Relaxed structures from a DFT study of interstitial Ta in Sb2Se3 (Pnma)

They can include metastable forms and reference structures, such as a clean host or a free molecule. Learned potentials proposed many of the starting structures, and made any amorphous part.

A periodic cell (24 Sb, 36 Se and 1 Ta atoms, charge +1), relaxed in DD-RSH-CAM:
61
Lattice="0 0 -11.609 0 -11.9659 0 -12.0115 0 0" pbc="T T T"
Sb -4.265 -9.019 -11.31
Sb -4.259 -5.012 -11.323
Sb -4.29 -1 -11.312
Se -10.436 -1.099 -10.828
Se -10.311 -8.953 -10.667
Se -10.403 -4.903 -10.724
Se -6.646 -9.011 -10.255
Se -6.621 -5.011 -10.269
Se -6.638 -1.084 -10.219
Se -3.539 -11.009 -9.484
Se -3.493 -7.033 -9.509
Sb -11.782 -2.97 -9.499
Se -3.473 -3.043 -9.482
Sb -11.777 -10.965 -9.4
Sb -11.781 -7.07 -9.351
Se -9.559 -10.998 -8.046
Sb -5.746 -10.996 -8.017
Sb -5.699 -6.972 -8.025
Sb -5.628 -2.978 -7.974
Se -9.595 -6.96 -7.911
Se -9.598 -2.952 -7.948
Se -0.659 -8.998 -7.422
Se -0.715 -5.025 -7.282
Se -0.709 -0.88 -7.29
Se -4.604 -8.98 -6.63
Se -4.547 -5.031 -6.572
Se -4.562 -0.952 -6.566
Sb -10.342 -1.03 -6.292
Sb -10.402 -8.861 -6.152
Sb -10.425 -4.926 -6.039
Sb -1.962 -6.706 -5.411
Se -7.621 -11.067 -5.343
Se -7.598 -7.055 -5.311
Se -7.519 -3.077 -5.291
Sb -2.047 -2.972 -5.232
Sb -1.934 -11.132 -5.068
Se -11.54 -6.963 -4.411
Se -11.56 -2.94 -4.443
Sb -6.316 -9.068 -4.227
Sb -6.289 -5.057 -4
Sb -6.341 -1.062 -4.022
Se -11.697 -10.623 -3.812
Se -3.008 -8.993 -3.637
Se -2.549 -4.945 -3.562
Se -2.611 -1.115 -3.453
Se -8.418 -9.07 -2.352
Se -8.484 -5.043 -2.385
Se -8.526 -1.033 -2.371
Ta -1.165 -9.414 -2.096
Se -5.368 -3.04 -1.673
Se -5.375 -11.038 -1.581
Se -5.298 -7.005 -1.634
Sb -11.524 -4.441 -1.518
Sb -11.71 -1.512 -1.54
Sb -10.942 -7.88 -1.413
Se -1.454 -7.327 -0.715
Se -1.56 -11.192 -0.608
Sb -7.742 -11.042 -0.559
Sb -7.651 -7.036 -0.581
Sb -7.748 -3.043 -0.647
Se -1.517 -3.077 -0.462

A periodic cell (24 Sb, 36 Se and 1 Ta atoms, net moment 1 μB), relaxed in DD-RSH-CAM:
61
Lattice="0 0 -11.609 0 -11.9659 0 -12.0115 0 0" pbc="T T T"
Sb -4.207 -8.978 -11.262
Sb -4.256 -4.958 -11.274
Sb -4.243 -0.953 -11.242
Se -10.465 -8.963 -10.909
Se -10.56 -4.994 -10.872
Se -10.562 -0.967 -10.819
Se -6.617 -8.938 -10.186
Se -6.622 -4.967 -10.25
Se -6.625 -0.977 -10.183
Sb -11.917 -10.917 -9.589
Sb -11.778 -6.978 -9.6
Se -3.456 -6.928 -9.455
Sb -11.842 -3.034 -9.527
Se -3.504 -10.94 -9.43
Se -3.504 -2.975 -9.449
Se -9.616 -10.918 -8.121
Se -9.596 -6.99 -8.071
Se -9.595 -2.985 -8.077
Sb -5.677 -10.907 -7.885
Sb -5.612 -6.891 -7.896
Sb -5.666 -2.972 -7.88
Se -0.696 -0.924 -7.293
Se -0.722 -5.004 -7.245
Se -0.722 -8.985 -7.125
Se -4.52 -0.989 -6.561
Se -4.493 -8.863 -6.545
Se -4.476 -4.913 -6.487
Sb -10.286 -8.947 -6.309
Sb -10.314 -1 -6.33
Sb -10.331 -4.939 -6.219
Sb -1.77 -3.013 -5.369
Se -7.441 -10.992 -5.298
Sb -2.126 -10.973 -5.295
Se -7.532 -7 -5.261
Sb -1.715 -7.079 -5.223
Se -7.544 -2.993 -5.246
Se -11.363 -2.956 -4.472
Se -11.331 -6.949 -4.278
Se -10.729 -10.991 -3.99
Sb -6.301 -8.979 -3.98
Sb -6.293 -1.027 -3.958
Sb -6.397 -5.005 -3.873
Se -2.442 -4.912 -3.52
Se -2.532 -9.115 -3.401
Se -2.511 -0.943 -3.438
Ta -0.787 -11.083 -2.82
Se -8.448 -8.952 -2.308
Se -8.546 -4.968 -2.305
Se -8.439 -0.975 -2.298
Sb -0.307 -4.86 -1.846
Sb -11.617 -8.563 -1.701
Se -5.349 -6.952 -1.599
Se -5.371 -2.957 -1.582
Sb -11.539 -1.523 -1.618
Se -5.322 -10.932 -1.548
Se -1.456 -6.948 -0.682
Se -1.538 -2.915 -0.557
Sb -7.676 -10.946 -0.482
Sb -7.692 -6.979 -0.505
Sb -7.738 -2.989 -0.544
Se -1.534 -10.665 -0.403

A periodic cell (24 Sb, 36 Se and 1 Ta atoms, charge -1), relaxed in DD-RSH-CAM:
61
Lattice="0 0 -11.609 0 -11.9659 0 -12.0115 0 0" pbc="T T T"
Sb -4.239 -4.967 -11.27
Sb -4.195 -8.992 -11.244
Sb -4.201 -0.927 -11.231
Se -10.529 -9.025 -10.921
Se -10.566 -0.92 -10.862
Se -10.597 -4.998 -10.848
Se -6.617 -8.938 -10.184
Se -6.602 -4.973 -10.23
Se -6.612 -1 -10.173
Sb -0.086 -10.942 -9.802
Sb -11.799 -6.982 -9.546
Sb -11.836 -3.043 -9.479
Se -3.547 -10.936 -9.387
Se -3.459 -6.937 -9.442
Se -3.479 -2.993 -9.442
Se -9.669 -10.939 -8.142
Se -9.587 -7.015 -8.091
Se -9.58 -2.946 -8.095
Sb -5.736 -10.927 -7.879
Sb -5.619 -6.895 -7.89
Sb -5.64 -2.979 -7.896
Se -0.716 -4.97 -7.321
Se -0.732 -0.941 -7.213
Se -0.75 -8.97 -7.145
Se -4.508 -8.884 -6.559
Se -4.513 -0.989 -6.567
Se -4.472 -4.928 -6.484
Sb -10.3 -8.979 -6.382
Sb -10.31 -0.974 -6.379
Sb -10.371 -4.947 -6.201
Se -7.405 -10.998 -5.272
Sb -1.754 -7.093 -5.258
Sb -1.765 -2.907 -5.323
Sb -2.097 -10.962 -5.235
Se -7.535 -7.015 -5.229
Se -7.543 -3.004 -5.234
Se -11.355 -3.004 -4.473
Se -11.365 -6.896 -4.376
Se -10.654 -10.979 -3.979
Sb -6.25 -8.979 -3.973
Sb -6.27 -1.049 -3.956
Sb -6.382 -5.01 -3.867
Se -2.474 -4.922 -3.528
Se -2.546 -9.079 -3.388
Se -2.462 -0.895 -3.397
Ta -0.683 -10.936 -2.8
Se -8.382 -8.98 -2.289
Se -8.542 -4.972 -2.302
Se -8.404 -0.985 -2.28
Sb -0.387 -4.902 -1.855
Sb -11.486 -8.419 -1.709
Se -5.345 -6.956 -1.578
Se -5.346 -2.969 -1.575
Sb -11.539 -1.46 -1.643
Se -5.288 -10.949 -1.517
Se -1.49 -6.982 -0.658
Se -1.53 -2.871 -0.591
Sb -7.65 -10.961 -0.452
Sb -7.704 -6.984 -0.522
Sb -7.709 -2.994 -0.537
Se -1.642 -10.86 -0.387

A periodic cell (24 Sb, 36 Se and 1 Ta atoms, charge +3), relaxed in DD-RSH-CAM:
61
Lattice="0 0 -11.609 0 -11.9659 0 -12.0115 0 0" pbc="T T T"
Sb -4.362 -4.968 -11.241
Sb -4.456 -9.018 -11.084
Se -10.294 -8.937 -11.08
Sb -4.525 -0.916 -11.07
Se -10.428 -0.924 -11.037
Se -10.55 -5.032 -10.939
Se -6.749 -5.02 -10.186
Ta -9.095 -10.915 -10.123
Se -6.908 -9.032 -10.052
Se -6.951 -0.918 -10.003
Sb -11.87 -11.119 -9.564
Sb -11.658 -7.019 -9.49
Se -3.596 -7.022 -9.426
Sb -11.653 -3.072 -9.424
Se -3.631 -2.94 -9.436
Se -3.591 -10.955 -9.345
Se -9.451 -7.009 -8.057
Se -9.425 -2.971 -8.055
Sb -5.679 -6.933 -7.763
Se -8.97 -10.927 -7.724
Sb -5.724 -10.95 -7.688
Sb -5.695 -2.996 -7.743
Se -0.52 -4.965 -7.491
Se -0.483 -9.047 -7.386
Se -0.401 -0.91 -7.395
Se -4.471 -4.957 -6.455
Se -4.485 -8.895 -6.432
Se -4.477 -1.027 -6.429
Sb -10.163 -4.991 -6.327
Sb -10.245 -8.832 -6.108
Sb -10.166 -1.12 -6.077
Sb -1.663 -10.935 -5.467
Sb -1.777 -6.933 -5.362
Sb -1.742 -3.006 -5.355
Se -7.523 -6.989 -5.19
Se -7.532 -3.064 -5.19
Se -7.346 -11.034 -5.106
Se -11.353 -6.908 -4.438
Se -11.318 -3.001 -4.415
Se -11.35 -10.968 -4.338
Sb -6.215 -8.952 -3.901
Sb -6.207 -1.116 -3.905
Sb -6.394 -5.035 -3.763
Se -2.471 -8.928 -3.674
Se -2.483 -1.002 -3.671
Se -2.377 -4.965 -3.612
Se -8.549 -8.911 -2.505
Se -8.557 -1.12 -2.494
Se -8.598 -5.007 -2.269
Sb -0.368 -8.92 -2.069
Sb -0.382 -0.939 -2.074
Sb -0.236 -4.932 -1.731
Se -5.4 -10.977 -1.627
Se -5.426 -6.998 -1.492
Se -5.453 -2.997 -1.454
Sb -7.871 -11.005 -1.118
Se -1.522 -10.89 -0.759
Se -1.536 -6.95 -0.655
Se -1.528 -2.914 -0.642
Sb -7.799 -7.017 -0.453
Sb -7.829 -3.097 -0.455

A periodic cell (24 Sb and 36 Se atoms), relaxed in HSE06:
60
Lattice="0 0 -11.609 0 -11.9659 0 -12.0115 0 0" pbc="T T T"
Sb -4.289 -8.953 -11.177
Sb -4.282 -4.97 -11.175
Sb -4.293 -0.989 -11.18
Se -10.475 -1.032 -10.953
Se -10.473 -9.003 -10.948
Se -10.476 -5.02 -10.937
Se -6.638 -8.976 -10.118
Se -6.635 -4.986 -10.117
Se -6.638 -0.998 -10.117
Sb -11.632 -10.994 -9.617
Sb -11.637 -7.008 -9.596
Sb -11.637 -3.025 -9.606
Se -3.487 -10.961 -9.389
Se -3.496 -6.973 -9.387
Se -3.496 -2.986 -9.388
Se -9.533 -10.98 -8.019
Se -9.527 -6.997 -8.006
Se -9.535 -2.993 -8.007
Sb -5.595 -10.943 -7.8
Sb -5.609 -6.955 -7.796
Sb -5.609 -2.963 -7.797
Se -0.643 -8.973 -7.269
Se -0.645 -4.987 -7.274
Se -0.646 -0.989 -7.26
Se -4.481 -8.945 -6.433
Se -4.492 -4.957 -6.434
Se -4.481 -0.97 -6.433
Sb -10.287 -8.983 -6.238
Sb -10.313 -4.991 -6.208
Sb -10.291 -1.005 -6.23
Sb -1.728 -10.957 -5.398
Sb -1.749 -6.97 -5.372
Sb -1.755 -2.973 -5.359
Se -7.567 -7.014 -5.155
Se -7.569 -3.023 -5.157
Se -7.563 -11 -5.149
Se -11.408 -10.968 -4.311
Se -11.402 -6.978 -4.328
Se -11.401 -2.998 -4.331
Sb -6.442 -9.004 -3.785
Sb -6.444 -5.015 -3.801
Sb -6.445 -1.026 -3.788
Se -2.507 -8.955 -3.58
Se -2.506 -4.976 -3.575
Se -2.501 -0.989 -3.578
Se -8.555 -8.985 -2.199
Se -8.548 -4.997 -2.199
Se -8.557 -1.007 -2.201
Sb -0.392 -8.943 -2.014
Sb -0.396 -4.955 -2.003
Sb -0.389 -0.969 -2.001
Se -5.405 -10.974 -1.481
Se -5.4 -6.984 -1.472
Se -5.396 -2.992 -1.471
Se -1.522 -10.937 -0.644
Se -1.524 -6.945 -0.638
Se -1.524 -2.958 -0.635
Sb -7.755 -10.99 -0.424
Sb -7.746 -7.002 -0.41
Sb -7.746 -3.014 -0.413

A periodic cell (24 Sb, 36 Se and 1 Ta atoms, atomic moments summing to 0.5 μB), relaxed in r2SCAN+rVV10:
61
Lattice="0 0 -11.609 0 -11.9659 0 -12.0115 0 0" pbc="T T T"
Sb -4.246 -4.96 -11.259
Sb -4.201 -8.98 -11.249
Sb -4.241 -0.96 -11.228
Se -10.437 -8.968 -10.91
Se -10.546 -4.994 -10.88
Se -10.536 -0.95 -10.819
Se -6.639 -8.933 -10.177
Se -6.634 -4.966 -10.235
Se -6.646 -0.973 -10.168
Sb -11.942 -10.915 -9.603
Sb -11.771 -6.972 -9.589
Sb -11.85 -3.035 -9.508
Se -3.501 -10.94 -9.401
Se -3.441 -6.928 -9.428
Se -3.493 -2.975 -9.421
Se -9.584 -10.911 -8.143
Se -9.56 -6.988 -8.086
Se -9.565 -2.987 -8.093
Sb -5.709 -10.907 -7.867
Sb -5.633 -6.889 -7.887
Sb -5.697 -2.974 -7.874
Se -0.722 -5.003 -7.274
Se -0.701 -0.932 -7.318
Se -0.724 -8.989 -7.132
Se -4.511 -0.993 -6.567
Se -4.479 -8.857 -6.543
Se -4.471 -4.909 -6.48
Sb -10.3 -0.993 -6.358
Sb -10.268 -8.944 -6.328
Sb -10.324 -4.938 -6.203
Sb -1.787 -3.029 -5.368
Se -7.444 -10.989 -5.299
Sb -2.158 -10.997 -5.266
Se -7.538 -6.997 -5.265
Se -7.55 -2.985 -5.253
Sb -1.725 -7.11 -5.236
Se -11.362 -2.954 -4.483
Se -11.33 -6.942 -4.291
Se -10.736 -10.994 -3.992
Sb -6.272 -8.971 -3.986
Sb -6.262 -1.026 -3.97
Sb -6.376 -4.999 -3.884
Se -2.479 -4.916 -3.513
Se -2.55 -9.115 -3.389
Se -2.522 -0.954 -3.401
Ta -0.779 -11.082 -2.807
Se -8.452 -8.943 -2.327
Se -8.561 -4.958 -2.326
Se -8.444 -0.978 -2.317
Sb -0.32 -4.864 -1.856
Sb -11.603 -8.573 -1.694
Se -5.315 -10.929 -1.55
Se -5.338 -6.946 -1.609
Se -5.356 -2.959 -1.586
Sb -11.53 -1.511 -1.611
Se -1.471 -6.956 -0.684
Sb -7.745 -2.986 -0.551
Se -1.55 -2.904 -0.562
Sb -7.69 -10.941 -0.484
Sb -7.7 -6.969 -0.507
Se -1.547 -10.691 -0.392

A periodic cell (24 Sb, 36 Se and 1 Ta atoms, charge +2, atomic moments summing to 0.6 μB), relaxed in r2SCAN+rVV10 with forces of up to 0.19 eV/Å left:
61
Lattice="0 0 -11.609 0 -11.9659 0 -12.0115 0 0" pbc="T T T"
Sb -4.209 -9.005 -11.25
Sb -4.227 -4.993 -11.235
Sb -4.244 -1.014 -11.219
Se -10.524 -1.075 -10.989
Se -10.592 -5.008 -10.904
Se -10.27 -9.024 -10.541
Se -6.585 -9.001 -10.163
Se -6.613 -4.98 -10.163
Se -6.604 -1.092 -10.119
Sb -11.849 -3.009 -9.763
Sb -11.755 -11.099 -9.582
Se -3.458 -10.996 -9.397
Sb -11.768 -6.951 -9.374
Se -3.454 -7.013 -9.41
Se -3.429 -3.017 -9.373
Sb -5.714 -11.062 -7.993
Se -9.602 -11.049 -8.023
Sb -5.699 -6.914 -7.976
Se -9.639 -2.995 -7.997
Se -9.576 -6.964 -7.917
Sb -5.567 -2.984 -7.828
Se -0.744 -9.017 -7.288
Se -0.705 -4.991 -7.278
Se -0.746 -0.97 -7.185
Se -4.576 -8.982 -6.619
Se -4.497 -5.033 -6.451
Se -4.501 -0.944 -6.441
Sb -10.311 -1.072 -6.266
Sb -10.387 -8.973 -6.18
Sb -10.33 -4.89 -6.178
Sb -1.944 -6.843 -5.544
Sb -1.854 -11.073 -5.35
Se -7.634 -11.06 -5.298
Sb -1.879 -2.949 -5.271
Se -7.606 -7.052 -5.244
Se -7.547 -3.072 -5.213
Sb -6.201 -9.066 -4.342
Se -11.464 -3.018 -4.314
Se -11.697 -7.205 -4.243
Se -11.591 -10.784 -4.011
Sb -6.362 -5.056 -3.851
Sb -6.417 -1.047 -3.877
Se -2.965 -8.839 -3.709
Se -2.59 -4.987 -3.542
Se -2.588 -1.037 -3.474
Ta -0.897 -9.113 -2.491
Se -8.533 -5.046 -2.292
Se -8.579 -1.016 -2.282
Se -8.323 -9.079 -2.248
Sb -0.411 -5.001 -1.967
Sb -0.331 -1.053 -1.951
Se -5.364 -3.02 -1.578
Se -5.332 -11.025 -1.5
Se -5.205 -6.966 -1.544
Sb -10.637 -8.002 -1.31
Se -1.397 -10.852 -0.787
Se -1.4 -7.202 -0.735
Sb -7.767 -3.047 -0.573
Se -1.595 -3.005 -0.597
Sb -7.572 -7.001 -0.478
Sb -7.696 -11.056 -0.438
